InZr₂N₃ (C2/m)
functional: DFT-LDA
calculated energy band gap: 0.00 eV

ordered CaSe₀.₅Te₀.₅ (R-3m)
functional: AM05
calculated energy band gap: 1.50 eV

MgGeTeO6 (P312)
functional: DD-RSH-CAM
calculated energy band gap: 6.73 eV

alpha-CaF₂, +2.25% [001]/[110] shear strain
functional: GGA-PBEsol
calculated energy band gap: 7.25 eV
experiment: unstrained CaF2 (Fm-3m): band gap 12.0 eV

epsilon-TiO, under biaxial strain of +3% in the (0001) plane
functional: HSE12
calculated energy band gap: 0.00 eV

Ti₄GaN₂S (P-6m2)
functional: r2SCAN+rVV10
calculated energy band gap: 0.00 eV

A15 Ti₃Pt, +3% [001]/[110] shear strain
functional: BLYP
calculated energy band gap: 0.00 eV
experiment: unstrained Ti3Pt (Pm-3n): band gap 0 eV (a metal, no gap)

CuGeSbTe (R3m), +3.6% shear strain between [0001] and [11-20]
functional: HISS
calculated energy band gap: 0.00 eV

zinc-blende ZnSe
functional: HSE
calculated energy band gap: 2.43 eV
experiment: band gap 2.8 eV (cubic)

Ti2Ni3Al (P4/mmm)
functional: r²SCAN
calculated energy band gap: 0.00 eV

Ti₂MoCu (Fm-3m)
functional: LAK
calculated energy band gap: 0.00 eV

Ga₆N₅P (P31m)
functional: MVS
calculated energy band gap: 2.19 eV

TiSnGe₂O₈ (Imm2), same cell size and shape as HfSnGe₂O₈
functional: HSEsol
calculated energy band gap: 3.00 eV

Nb₂GaP (R-3m)
functional: HSE
calculated energy band gap: 0.00 eV

CdZnSe2 (P-4m2), +2% biaxial strain in the (001) plane
functional: DFT-LDA
calculated energy band gap: 0.71 eV
experiment: unstrained CdZnSe2 (alloy, F-43m): band gap 2.1 eV (experimental value quoted from Adachi's 2009 compilation)

ordered Cs₀.₅Na₀.₅InBr₂ (P2/m)
functional: HSE
calculated energy band gap: 2.78 eV

Y₂CN₂O₂ (P-3m1)
functional: SCAN+rVV10
calculated energy band gap: 4.18 eV

LaIr₂B₂C (I4/mmm)
functional: r2SCAN+rVV10
calculated energy band gap: 0.00 eV

AgInAl3 (I4mm)
functional: r²SCAN
calculated energy band gap: 0.00 eV

VMo₂S₅Se (P3m1), same cell size and shape as WMo₂S₅Se
functional: vdW-DF2
calculated energy band gap: 0.00 eV

In2Ga2AsSb3 (P-4m2), on the lattice of In2Al2AsSb3
functional: HSEsol
calculated energy band gap: 0.30 eV

CoMn (Pm-3m)
functional: HSE
calculated energy band gap: 0.00 eV

WRu₃Si₄ (R3)
functional: HISS
calculated energy band gap: 0.00 eV

AlB₂P₂As (Imm2), under 5 GPa
functional: PBE0
calculated energy band gap: 1.58 eV

zinc-blende Si₀.₅Ge₀.₅, under 4.5 GPa
functional: HSE
calculated energy band gap: 1.06 eV
experiment: Si0.5Ge0.5 (alloy, amorphous): optical gap 1.45 eV (film, hydrogenated a-Si,Ge:H, about 50 at.% Ge, glow discharge, Tauc plot)

Ga₄Al₂P₃As₃ (P-4m2), uniaxial [100] strain of +4.5%, laterally clamped
functional: PBEsol+D3(BJ)
calculated energy band gap: 0.95 eV

YCu₄Si₂ (I4/mmm)
functional: HSE03
calculated energy band gap: 0.00 eV

Al₂SiSe (I-42d)
functional: DD-r2SCANH
calculated energy band gap: 1.96 eV

NaBrF₂ (P6₃/mmc), same cell size and shape as NaClF₂
functional: HSE12
calculated energy band gap: 3.61 eV

HfCo₂Au (P4/mmm)
functional: r²SCAN
calculated energy band gap: 0.00 eV

BaCoSiO₆ (P312), same cell size and shape as BaIrSiO₆
functional: HSE
calculated energy band gap: 1.11 eV

1T-PdSe₂, under 10 GPa
functional: r2SCAN-L
calculated energy band gap: 0.00 eV
experiment: PdSe2 (layered pentagonal, Pbca) at ambient pressure: band gap 0.49 eV (300 K, photoconductor spectral response)